DFT results

crystal	symmetry	system	experiment	theory	remark	result
rhombohedral Sb	R-3m	-	volume = 29.99 Å³/atom (78 K, diffraction)	PET-OMAD-S (machine-learned potential)	-	mean atomic volume 29.8 Å3/atom
Pd9Fe	P-6m2	on the lattice of FeCo9	-	revPBE	-	DOS within ~0.2 eV of EF 1.309 states/eV per atom; spin polarization ratio near the Fermi energy 5.87 %; maximum local spin moment 2.479 μB
SnTiSi2O8	P3	at 1.5 GPa	-	MACE-MPA-0 (machine-learned potential)	-	mean atomic volume 18.7 Å3/atom
Li3BIn	Pm-3m	-	-	MACE-MPA-0 (machine-learned potential)	-	longitudinal sound velocity vl (polycrystalline) 4.114 km/s; transverse sound velocity vt of the polycrystalline aggregate 2.342 km/s; θD from the mean sound velocity 305.5 K
wurtzite CdO	P63mc	-	CdO (Fm-3m): volume = 12.94 Å³/atom (diffraction)	GGA-PBE	-	mean atomic volume 17.1 Å3/atom
ordered K0.5Li0.5TaO3	Pmm2	+1.6% uniaxial strain along [010]	-	GGA-PBE	doubtful	directionally averaged hole effective mass (harmonic mean) 1.681 m_e
RbN2	I4/mmm	-0.75% biaxial strain in the (100) plane	-	PET-OMat-S (machine-learned potential)	-	ΔE vs. the undeformed cell 0.260 meV per atom; mean in-plane stress σ∥ (positive = tensile) -0.281 GPa
ordered Ga0.5Al0.5As0.5Sb0.5	R3m	-1.5% biaxial strain in the (0001) plane	-	PBE+D3(BJ)	doubtful: it includes the strain energy of another functional's geometry	ΔE vs. the undeformed cell 8.633 meV per atom
Al4In4ScY3N12	P3m1	-	-	GGA-PBEsol	-	lowest q = 0 optical phonon frequency ν_opt (minus sign if imaginary) 107.5 cm⁻¹
VNb3Ti2N6	P3m1	+3% biaxial strain in the (0001) plane	-	PET-OMat-S (machine-learned potential)	-	mean atomic volume 10.4 Å3/atom
PtNi	R-3m	-	PtNi (P4/mmm): formation enthalpy = -19 kJ/mol (298 K, calorimetry)	PW91	doubtful: it includes the strain energy of another functional's geometry	E_form -0.01 eV per atom
MgSnZn4O6	P3m1	-	-	HSE06@PBE	-	computed E_gap 0.72 eV
ordered CdS0.25Se0.5Te0.25	P3m1	-	-	Stillinger-Weber (force field)	without LO-TO splitting	highest phonon wavenumber at q = 0 (without LO–TO splitting) 352 cm⁻¹
SnTiBa2O6	P4/mmm	-	-	GGA-PBE	-	mean atomic volume 14.1 Å3/atom
ordered Ga1.5Al0.5O3	Cm	+1% uniaxial strain along [010]	-	GGA-PBEsol	-	d_max from Ga to its first coordination shell 2.080 angstrom; average transverse strain -0.251 %
Hg2SeTe	R3m	-	-	GGA-PBE	-	mean atomic volume 33.7 Å3/atom